At the MACE-MPA-0 (machine-learned potential) level, In2GaPAs2 (Imm2) (+1.5% biaxial strain in the (100) plane) shows a mean atomic volume of 27.1 A^3/atom.
Experimentally, CoSb (P63/mmc) has a volume of 16.79 Å³/atom (diffraction). At the PBEsol level, NiAs-type cobalt monoantimonide (P63/mmc) shows a mean atomic volume of 16.2 A^3/atom.
At the PET-OMat-S (machine-learned potential) level, Sn2CuAg5 (Pmm2) shows a mean atomic volume of 18.7 A^3/atom.
In the lab, Ni21Tm2B6 (Fm-3m) shows a volume of 10.36 Å³/atom (diffraction). At the PBE level, τ-boride Ni21Tm2B6 shows a mean atomic volume of 10.3 A^3/atom.
According to r2SCAN, Al3PAsSb (P3m1) (-4.5% biaxial strain in the (0001) plane) has a mean atomic volume of 22.5 A^3/atom.
According to r2SCAN, GeSnN2 (R-3m) has a mean atomic volume of 12.9 A^3/atom.
According to PET-OMat-S (machine-learned potential), Sn2NiCuAg4 (Pm) has a mean atomic volume of 17.5 A^3/atom.
According to PBEsol, TiHfSr3O7 (I4mm) (biaxial ε∥ = -1%, (110) plane) has a mean atomic volume of 13.5 A^3/atom.
In experiments on Cd2V2O7 (P-1), the volume is 12.79 Å³/atom (296 K, diffraction). According to PBEsol, Cd2V2O7 (C2/m) has a mean atomic volume of 14.1 A^3/atom.
According to GFN1-xTB (tight binding), AlGa3P4 (Amm2) (biaxial ε∥ = +0.75%, (001) plane) has a mean atomic volume of 22.4 A^3/atom.
According to SevenNet-l3i5 (machine-learned potential), PbGeSiS6 (P2) has a mean atomic volume of 33.5 A^3/atom.
At the r2SCAN level, Sn2Ge2SeTe3 (Cm) (-1.5% uniaxial strain parallel to [001]) shows a mean atomic volume of 29.1 A^3/atom.
According to GFN1-xTB (tight binding), Si3CGe2 (Imm2) (-2% uniaxial strain parallel to [010]) has a mean atomic volume of 18.1 A^3/atom.
At the PBEsol level, tin nitride (Sn3N4) (P31c) shows a mean atomic volume of 16.9 A^3/atom.
At the PBE level, LiNa5Se3 (P-62m) (at 2 GPa) shows a mean atomic volume of 24.0 A^3/atom.
According to r2SCAN, In2CuAg (Pmm2) (at 4 GPa) has a mean atomic volume of 18.3 A^3/atom.